First-principles data

Formula & Symmetry & Case & Method & Remark & Result & lab value \\
\hline
Bi3N5 & Imm2 & - & PET-OMat-S (machine-learned potential) & - & G$_{Hill}$ 27.37 GPa; Young's modulus (Voigt–Reuss–Hill average) 74.74 GPa; isotropic Poisson ratio (VRH) 0.366; polycrystalline longitudinal elastic wave velocity v$_l$ 3.727 km s⁻¹; S-wave velocity of the polycrystalline material 1.715 km s⁻¹; Debye temperature Θ$_D$ from the average sound velocity 230.5 K & - \\
W2MoO9 & Cmmm & -2.25% biaxial strain in the (001) plane, other dimensions held & r2SCAN & doubtful & effective mass of electrons 0.26 m₀ & - \\
Ge3 Hf3 N8 & P$\bar{6}$ & (0001) biaxial strain, ε$_∥$ = +2%, ε$_⊥$ = 0 & rev-vdW-DF2 & - & calculated minimum direct band gap 1.446 eV & - \\
Al1 Te4 V1 & P$\bar{6}$m2 & - & LDA & - & net magnetization 0.1 μB per atom & - \\
Sb1 Sc1 Se2 Te1 & R3m & - & PBE+D3(BJ) & without LO-TO splitting & highest phonon wavenumber at q = 0 (without LO–TO splitting) 255 cm^-1 & - \\
Al7 Cu4 Ir1 & Pmmm & - & r2SCAN & doubtful: it includes the strain energy of another functional's geometry & E$_f$ -0.2 eV/atom & - \\
C1 Ge1 Hf1 Sn1 & R3m & at p = 2 GPa & PBEsol & - & DOS near E$_F$ (about ±0.2 eV) 0.395 states/eV per atom; average electron speed at the Fermi level 7.226 10⁵ m/s & - \\
Sb2Te3 & Pnma & +1.2% uniaxial strain along [001] & PBE+D3(BJ) & doubtful & hole conductivity effective mass (directional harmonic mean) 2.852 m₀ & unstrained Sb2Te3 (R-3m): hole mass 0.34 m_e (300 K) \\
B1 K1 Mg1 O3 & P6$_3$/mmc & - & MACE-MPA-0 (machine-learned potential) & - & E$_f$ -2.5 eV/atom & - \\
Ba3O2Se & I4/mmm & - & LDA & - & atomic volume 26 A^3/atom & - \\
Mn3Co & P4/mmm & +1% biaxial strain in the (001) plane & PBE & doubtful & net magnetization 1.5 μB per atom & - \\
SrCuSb & P63/mmc & +2% biaxial strain in the (0001) plane & PET-MAD-S 1.6 (machine-learned potential) & - & elastic strain energy 7.869 meV per atom; average in-plane stress (tensile positive) 2.356 GPa & - \\
Mo1 N2 Zr1 & R$\bar{3}$m & - & PET-OMat-S (machine-learned potential) & - & E$_f$ -1.0 eV/atom & - \\
Al8Te2Se5S & Pm & - & HSE06 & - & calculated bandgap energy 1.7 eV & - \\
NiBrI & R3m & +2% biaxial strain in the (0001) plane, other dimensions held & LDA & - & net magnetization 0.0 μB per atom & - \\
Cd1 S1 & P6$_3$mc & uniaxial strain ∥ [0001]: -1.5% & PBEsol & - & a 4.134 Å; c-axis length 26.45 Å; density ρ 4.902 g/cm³; average nearest-neighbour interatomic distance 2.513 Å; smallest first-neighbour distance of sulfur 2.512 Å; longest S–neighbour distance in the first coordination sphere 2.516 Å & unstrained Cd1 S1 (hexagonal, P63mc): density 4.82 g/cm³ (298 K) \\
Sc2GaAl3N6 & Cm & - & PBEsol & - & hole conductivity effective mass (directional harmonic mean) 0.887 m₀ & - \\
Hg4 P4 Pb1 Si1 & Amm2 & - & PBEsol & doubtful: the cell's symmetry or starting geometry may have kept it from a lower structure & DOS near E$_F$ (about ±0.2 eV) 0.304 states/eV per atom & - \\
CaF2 & Fm-3m & - & HSE06@PBE & - & calculated bandgap energy 9.2 eV & band gap 12.0 eV (fluorite) \\
ordered Sn$_{0.25}$Ge$_{0.75}$O$_2$ & P2 & uniaxial strain ∥ [001]: -1% & PBEsol & doubtful & hole conductivity effective mass (directional harmonic mean) 1.095 m₀ & - \\
Co1 Ni3 Si10 Ti1 & R3m & - & r2SCAN & doubtful: it includes the strain energy of another functional's geometry & E$_f$ -0.4 eV/atom & - \\
rock-salt ZrN & Fm$\bar{3}$m & - & rVV10 & - & atomic volume 12 A^3/atom & volume 11.99 Å³/atom (diffraction) \\
In1 O7 Sc1 Si2 & C2 & - & SevenNet-l3i5 (machine-learned potential) & - & incompressibility 153 GPa & - \\
Mo4 Sc1 Ta1 & F$\bar{4}$3m & - & PBEsol & - & DOS near E$_F$ (about ±0.2 eV) 0.509 states/eV per atom & - \\
Co4 Ga1 Mn2 Pb1 & R$\bar{3}$m & - & MACE-MPA-0 (machine-learned potential) & - & lowest zone-center optical phonon frequency (negative if imaginary) 99.69 cm^-1 & - \\
Ga2 In1 O6 Sc1 & R3 & ε$_{biax}$ = +0.75% in the (0001) plane & WC & - & calculated minimum direct band gap 2.793 eV & - \\
Hf2Si3C3Sn2 & R3m & - & PBEsol & - & DOS near E$_F$ (about ±0.2 eV) 0.320 states/eV per atom & - \\
Mo1 Nb1 & Pm$\bar{3}$m & - & rSCAN & - & E$_f$ -0.1 eV/atom & - \\
Au1 Br1 & P4$_2$/ncm & ε$_{biax}$ = +2.4% in the (001) plane & PBE+D3(BJ) & - & atomic volume 28 A^3/atom & unstrained Au1 Br1 (P42/ncm): volume 28.02 Å³/atom (diffraction) \\
Co1 Ni2 Si4 Ti1 & Pm & - & PBEsol & - & a 5.630 Å; b lattice parameter 2.862 Å; c-axis length 6.214 Å; density ρ 5.581 g/cm³; average nearest-neighbour interatomic distance 2.337 Å; lattice parameter β (conventional cell) 90.72 deg & - \\
La1 O6 Sc2 Y1 & Cm & uniaxial strain ∥ [100]: +2.25% & PBEsol & doubtful & hole conductivity effective mass (directional harmonic mean) 1.652 m₀ & - \\
Al1 As1 Ga2 In3 N5 & P3m1 & at p = 2 GPa & PBEsol & - & a 3.429 Å; c-axis length 34.76 Å; density ρ 6.153 g/cm³; average nearest-neighbour interatomic distance 2.041 Å; smallest first-neighbour distance of aluminum 1.835 Å; longest Al–neighbour distance in the first coordination sphere 2.043 Å & - \\